According to r2SCAN meta-GGA, orthorhombic perovskite barium metatitanate (-1.6% biaxial strain in the (001) plane) has a theoretical lowest direct band-gap energy E_dir of 2.821 eV. In experiments on unstrained BaTiO3 (tetragonal, P4mm), the smallest direct gap is 3.13 eV (single crystal, 298 K, from k^2 extrapolation, optical absorption edge). According to rSCAN, PbCdS₂ (No. 156) (on the lattice of PbZnS2) has a theoretical lowest direct band-gap energy E_dir of 1.620 eV. At the DFT (PBEsol) level, TiSn₃S₈ (No. 166) (on the lattice of ZrSn3S8) shows a theoretical lowest direct band-gap energy E_dir of 0.459 eV. At the RPBE level, altaite (lead monotelluride) (+1.2% uniaxial strain along [001]) shows a theoretical lowest direct band-gap energy E_dir of 0.754 eV. Experimentally, unstrained PbTe (rocksalt, Fm-3m) has a smallest direct gap of 0.32 eV (300 K, direct). According to PBE0@PBE, Li₂BaTa₂O₇ (No. 139) (-1.5% uniaxial strain along [110]) has a theoretical lowest direct band-gap energy E_dir of 4.979 eV. At the PBE+D3(BJ) level, RbNaSe (No. 216) shows a theoretical lowest direct band-gap energy E_dir of 1.901 eV. According to HSE06 hybrid DFT, WSO₆ (No. 99) has a theoretical lowest direct band-gap energy E_dir of 2.758 eV. At the HSE06 hybrid DFT level, Sc2Ga2AlN5 (I-4m2) shows a theoretical lowest direct band-gap energy E_dir of 3.466 eV. At the WC level, BaLi2Se2 (I4/mmm) shows a theoretical lowest direct band-gap energy E_dir of 1.607 eV. According to WC, Al₄P₃As (No. 38) has a theoretical lowest direct band-gap energy E_dir of 1.346 eV. According to r2SCAN+rVV10, plumbous bromide (No. 64) (+0.5% biaxial strain in the (001) plane) has a theoretical lowest direct band-gap energy E_dir of 2.932 eV. Measurements on unstrained PbBr2 (Pnma) find a band gap of 4.1 eV (8 K, two-photon excitation spectroscopy). According to PBEsol+D3(BJ), In₂GaAlO₆ (No. 146) has a theoretical lowest direct band-gap energy E_dir of 2.156 eV.